DFT results

Q: What does GW (G₀W₀@PBEsol) give for ScGaAlN3 (P3m1)?
A: The theoretical E_gap is 2.6 eV.

Task: estimate the DFT-PBE result for monoclinic PtCuAl2 (No. 10).
Answer: average DOS within approximately ±0.2 eV of the Fermi level 0.325 states/eV per atom, average vF 7.330 10⁵ m/s, polycrystalline shear modulus in the Voigt-Reuss-Hill approximation 54.01 GPa, Hill-averaged Young's modulus 144.1 GPa, ν (Hill average) 0.334 and vL (polycrystal) 4.899 km s⁻¹

Task: estimate the PBE+SOC result for fcc Au (external pressure of 6 GPa).
Answer: average DOS within approximately ±0.2 eV of the Fermi level 0.288 states/eV per atom and average vF 13.18 10⁵ m/s

Task: estimate the vdW-DF-C09 result for trigonal SrGaGeH (No. 156) ((0001) biaxial strain, ε = +3%).
Answer: V/N 20 A^3/atom

Task: estimate the DFT-PBEsol result for InAlPAs (P3m1) (+2.4% biaxial strain in the (0001) plane, other dimensions held).
Answer: E_strain 13.72 meV per atom and ⟨σ∥⟩ (tension positive) 3.635 GPa

Q: What does DFT (r2SCAN) give for tetragonal ZrV2C3 (No. 139)?
A: The V/N is 10 A^3/atom.

Q: What does DFT-PBEsol give for trigonal CdMgSSe (No. 156)?
A: The heat of formation is -0.9 eV/atom.

Task: estimate the DFT-PBEsol result for tetragonal InGaP2 (No. 123).
Answer: heat of formation 0.0 eV/atom

Q: What does GW (G₀W₀@PBE) give for cubic ZnO (No. 216) (uniaxial [001] strain of -2%)?
A: The theoretical minimum vertical band gap is 1.768 eV.
In experiments on unstrained ZnO (zinc blende, F-43m), the band gap is 3.27 eV.

Q: What does HSE06@PBE give for 2H-MoSSe (P63mc) (+2% biaxial strain in the (0001) plane, other dimensions held)?
A: The theoretical minimum vertical band gap is 1.808 eV.

Task: estimate the DFT-PBEsol result for tetragonal GaAl3N4 (No. 121) (biaxially strained by -4.5% in the (100) plane, cell otherwise fixed) (remark: doubtful).
Answer: hole effective mass mh* harmonically averaged over directions 0.678 m0

Task: estimate the DFT-PBEsol result for cubic ReO3 (Pm-3m) (at 5 GPa).
Answer: average vF 8.899 10⁵ m/s, intraband plasma frequency ωp (isotropic average) 5.898 eV and mean ρ0 × λ over crystal directions 12.88 10⁻¹⁶ Ω m²
In experiments on ReO3 (Pm-3m), the plasma energy is 5.5 eV (by Drude analysis of optical data, on a bulk sample).

Q: What does DFT-PBEsol give for zinc-blende BP ((001) biaxial strain, ε = +1.5%)?
A: The mass density is 2.937 g/cm³, the average distance from each atom to its closest neighbor is 1.973 angstrom, the shortest P nearest-neighbour distance is 1.973 angstrom, the longest P–X distance (X = first-shell neighbor) is 1.973 angstrom and the out-of-plane strain normal to (001) is -0.702 %.
Measurements on unstrained BP (cubic, F-43m) find a density of 2.97 g/cm³.

Q: What does DFT (r2SCAN) give for orthorhombic CsO (No. 71) ((001) biaxial strain, ε = +2.4%)?
A: The lattice parameter a is 4.435 angstrom, the lattice parameter b is 6.615 angstrom, the lattice parameter c is 7.474 angstrom, the mass density is 4.511 g/cm³, the average distance from each atom to its closest neighbor is 2.244 angstrom and the shortest O nearest-neighbour distance is 1.513 angstrom.
Experiment gives CsO (Immm) a = 4.322 Å (experimental cell quoted beside DFT, on the paper's own axes). Experiment gives unstrained CsO (Immm) a density of 4.74 g/cm³ (powder, X-ray density).

Task: estimate the DFT-PBEsol result for Pb2CdS2Se (P-3m1).
Answer: elastic tensor component C33 91.36 GPa, elastic tensor component C44 33.09 GPa, ν (Hill average) 0.329, vL (polycrystal) 3.595 km s⁻¹, polycrystalline transverse sound velocity 1.816 km s⁻¹ and Debye temperature derived from elastic moduli 208.9 K

Task: estimate the DFT-PBEsol result for rhombohedral LiScS2 (No. 166).
Answer: wavenumber of the lowest-lying optical phonon at the Brillouin zone centre (negative if imaginary) 199.4 cm^-1, lattice thermal conductivity at 300 K, averaged over x, y and z 5.875 W/(m·K), lattice thermal conductivity κ⊥ (normal to c) at 300 K 7.602 W/(m·K), lattice thermal conductivity κL along c at 300 K 2.422 W/(m·K) and average κL at 300 K (isotopically pure) 5.912 W/(m·K)